First-principles data

Ruddlesden-Popper La2CoO4 (I4/mmm) (biaxially strained by -1% in the (110) plane) was studied in DFT (PBE), where its calculated band gap equals 0.00 eV.
Within DFT (r2SCAN), CuAu-ordered CuInS2 (P-4m2) (under uniaxial strain of +2% in the [100] direction) is found to have a cell volume per atom of 21.4 Å3/atom. In experiments on unstrained CuInS2 (I-42d), the volume is 21.20 Å³/atom (diffraction).
Within WC, monoclinic titanium vanadium oxide (TiVO4) (P2_1/c) (biaxially strained by -1.5% in the (001) plane) is found to have an electronic DOS in a window of about ±0.4 eV centered on the Fermi energy of 0.420 states/eV per atom, a spin polarization near E_F of 90.35 % and a largest on-site spin moment of 0.918 μ_B.
tetragonal barium lead tin oxide (BaPbSn2O6) (P4/mmm) was studied in DFT (PBEsol), where its isotropic shear modulus μ (Hill approximation) equals 89.76 GPa, its E_VRH equals 226.0 GPa, its elastic constant C11 equals 282.7 GPa, its elastic constant C12 equals 94.85 GPa and its elastic constant C13 equals 90.87 GPa.
Within GFN1-xTB (tight binding), orthorhombic C4 Pb1 Si3 (Amm2) is found to have a cell volume per atom of 12.5 Å3/atom.
trigonal C2 Ge1 Si2 Sn1 (P3m1) (under uniaxial strain of -0.8% in the [11-20] direction) was studied in DFT (r2SCAN), where its cell volume per atom equals 15.5 Å3/atom.
SrLaCuO4 (I4mm) (-3% biaxial strain in the (001) plane) was studied in DFT (r2SCAN), where its lattice parameter a equals 3.729 Å, its c-axis length equals 12.91 Å, its crystal density equals 6.551 g/cm3, its nearest-neighbor distance averaged over all atoms equals 2.125 Å, its shortest La–neighbor distance in the first coordination shell equals 2.377 Å and its distance from La to its farthest first-shell neighbor equals 2.656 Å.
rhombohedral AuCu3 intermetallic (R-3m) was studied in DFT (PBEsol), where its formation enthalpy equals 0.07 eV per atom. When AuCu3 (phase not stated) is measured, the formation enthalpy is -6.84 kcal/mol, or -0.0742 eV/atom (298.15 K).